Computed values

hexagonal Laves phase HfFe2, at 5 GPa
functional: RPBE
net spin moment: 1.03 μB per atom
measured: HfFe2 (Fd-3m) at ambient pressure: saturation moment per atom = 1.12 μB (4.2 K, saturation magnetization)

ordered HgTe0.25Se0.75 (#215)
functional: Stillinger-Weber (force field)
remark: without LO-TO splitting
highest Γ-point phonon frequency: 211 cm-1

Ni2Ge (Pnma), -0.75% biaxial strain in the (001) plane
functional: PBEsol
density of states within about 0.4 eV of the Fermi energy: 0.492 states/eV per atom
strain-induced change in total energy: 1.230 meV per atom
mean in-plane stress σ_∥ (positive = tensile): -2.062 GPa

PbBi2ZrO6 (#146), R3 ordering, 40% unlike pairs
functional: SevenNet-0+D3(BJ) (machine-learned potential)
atomic volume: 15.7 Å³ per atom